Simulation summary

Q: What does DFT-PBEsol give for cubic MnIrCoGe [F-43m] (at a pressure of 6 GPa)?
A: The volume is 12 Å³/atom.

In experiments on unstrained LaScO3 (Pnma), the volume is 13.31 Å³/atom (diffraction).
Task: estimate the DFT-HSE06 result for orthorhombic LaScO₃ ((001) in-plane biaxial strain of +0.8%).
Answer: volume 13 Å³/atom